DFT results

[PBE+D3(BJ)] alpha-SnO in P4/nmm (remark: without LO-TO splitting): ω_max(Γ) = 450 cm-1
[SevenNet-0 (machine-learned potential)] Ag5LiF6 in No. 164 (remark: without LO-TO splitting): ω_max(Γ) = 333 cm-1
[DFT-PBE] MgLiSn in No. 216 (remark: without LO-TO splitting): ω_max(Γ) = 372 cm-1
[DFT-PBEsol] ordered Cd0.8Zn0.2Te in No. 160 (remark: without LO-TO splitting): ω_max(Γ) = 213 cm-1
[MACE-MPA-0 (machine-learned potential)] Au10SnBi in No. 5 (remark: without LO-TO splitting): ω_max(Γ) = 118 cm-1
[DFT-r2SCAN] Cu2PbGeS4 in No. 82, -2.4% biaxial strain parallel to (001) (remark: without LO-TO splitting): ω_max(Γ) = 351 cm-1
[DFT-PBE] RbK2Mn2F7 in No. 139, +0.5% biaxial strain parallel to (001) (remark: not the ground state; without LO-TO splitting): ω_max(Γ) = 386 cm-1
[PET-MAD-S 1.6 (machine-learned potential)] Pt4Na7Sb in No. 146 (remark: without LO-TO splitting): ω_max(Γ) = 235 cm-1
[WC] SrCd2S3 in No. 65 (remark: without LO-TO splitting): ω_max(Γ) = 301 cm-1
[DFT-PBEsol] zinc-blende Si0.5Ge0.5 in No. 216 (remark: without LO-TO splitting): ω_max(Γ) = 407 cm-1; vs expt.: Si0.5Ge0.5 (diamond-type random alloy, Fd-3m): highest zone-centre phonon 490 cm⁻¹ (film, 300 K, Raman scattering)
[DFT (LDA)] CdCl2 (cadmium dichloride), 2D sheet, uniaxial strain εyy = +3%, y in-plane and ⊥ shortest lattice vector (remark: without LO-TO splitting): ω_max(Γ) = 237 cm-1
[PBE+D3(BJ)] Sb2STe2 in R3m (remark: without LO-TO splitting): ω_max(Γ) = 210 cm-1